Calculated properties

Within DFT (r2SCAN), Zr₃FeB₇ (Cmcm) is found to have a Drude plasma frequency of 2.28 eV, a square root of the mean-square Fermi velocity of 2.63 ×10⁵ m/s, a λ × ρ0 of 27.6 ×10⁻¹⁶ Ω m², an ωp,min of 2.10 eV, a maximum plasma energy ħω_p of 2.60 eV and a ρλ along the most favorable axis of 22.5 ×10⁻¹⁶ Ω m². Within r²SCAN+U, Na₄NiIn₃O₈ (R3̄m) is found to have a calculated width of the forbidden gap in the insulating spin sub-band of 3.11 eV. BaRuIrB₂ (I4̄m2) was studied in DFT (r2SCAN), where its average imaginary part of the interband relative permittivity (800–2500 nm) equals 5.8. FrBH₄ (F4̄3m) was studied in DFT (r2SCAN), where its valence-band separation Ev1 − Ev2 equals 0.00 eV. In experiments on GdVO4 (I41/amd), the density is 5.47 g/cm³ (single crystal) and the bulk modulus is 114.6 GPa (powder, ultrasonic measurements). Within DFT (r2SCAN), scheelite-type GdVO₄ is found to have a G of 61.1 GPa, an elastic modulus of 162 GPa, a Poisson ratio of 0.32, a ρ_calc of 6.18 g/cm3, a K of 150 GPa and an elastic anisotropy index Aᵁ of 0.40. Within DFT (r2SCAN), Ta₂VC₂ (R3̄m) is found to have a G of 172 GPa, an elastic modulus of 427 GPa, a Poisson ratio of 0.24, a ρ_calc of 12.2 g/cm3, a K of 271 GPa and an elastic anisotropy index Aᵁ of 0.13. Within DFT (r2SCAN), Sr₄PbO₅ (I4) is found to have a me* of 0.81 m0. Within DFT (r2SCAN), Li₄NbO₄ (I4/m) is found to have a R at λ = 450 nm of 39 %, a R at λ = 550 nm of 40 %, a R at λ = 633 nm of 40 % and a R at λ = 650 nm of 40 %. GaHSe (Cm) was studied in r²SCAN+rVV10 shifted to the HSE06 gap, where its optical absorption edge at 1 μm⁻¹ (direct transitions only) equals 3.16 eV, its calculated energy difference ΔE (absorption onset minus band gap) equals 0.31 eV, its optical absorption edge at 10 μm⁻¹ (direct transitions only) equals 3.72 eV, its direct-transition absorption coefficient α(589 nm) equals 0.00 per μm and its ideal solar cell efficiency for a 0.5 μm thick absorber with direct absorption only equals 3.5 %. La₃Ni₂Rh₄ (P1̄) was studied in DFT (r2SCAN), where its shortest Ni–Rh bond length equals 2.59 angstrom, its closest Ni–Ni contact distance equals 2.60 angstrom and its shortest La–Rh bond length equals 2.98 angstrom. SrRuIn₄ (Cmcm) was studied in DFT (r2SCAN), where its mean Sr Bader volume equals 19.8 Å³, its mean Ru Bader volume equals 23.1 Å³ and its mean In Bader volume equals 26.0 Å³. Within DFT (r2SCAN), CrB-type LuGa is found to have an average imaginary part of the interband relative permittivity (800–2500 nm) of 25.